Computed values

EuIrGe3 (I4mm)
functional: PBE
incompressibility: 93 GPa
lab value: bulk modulus 100 GPa (powder, 295 K, synchrotron XRD to 38 GPa in neon)

D023 zirconium trialuminide (I4/mmm)
functional: vdW-DF2
lattice parameter a: 4.057 Å
c-axis lattice parameter: 17.561 Å
lab value: a = 4.011, c = 17.32 Å (ZrAl3 type (DO23))

B3 aluminium arsenide, geometry: r2SCAN
functional: B3LYP
calculated direct band gap: 3.21 eV
lab value: smallest direct gap 3.0 eV (300 K)

AgGdGe (P-62m)
functional: HSE06
spin contribution to the Gd magnetic moment: 7.11 Bohr magnetons

orthoferrite SmFeO3 (Pnma)
functional: PBE+D3
lattice parameter a: 5.665 Å
cell length b: 7.676 Å
c-axis lattice parameter: 5.357 Å
lab value: a = 5.592, b = 7.708, c = 5.399 Å (296 K, diffraction, on the paper's own axes)

GaYBa2Te5 (Cmc21)
functional: r2SCAN, corrected for spin-orbit coupling
E_form: -1.55 eV/atom

chalcopyrite copper gallium disulfide
functional: vdW-DF2
mean atomic volume: 20.9 Å3/atom
lab value: volume 18.75 Å³/atom (diffraction)

α-strontium orthophosphate (R-3m)
functional: PBEsol
lattice parameter a: 5.366 Å
c-axis lattice parameter: 19.729 Å
lab value: a = 5.378, c = 19.754 Å (diffraction)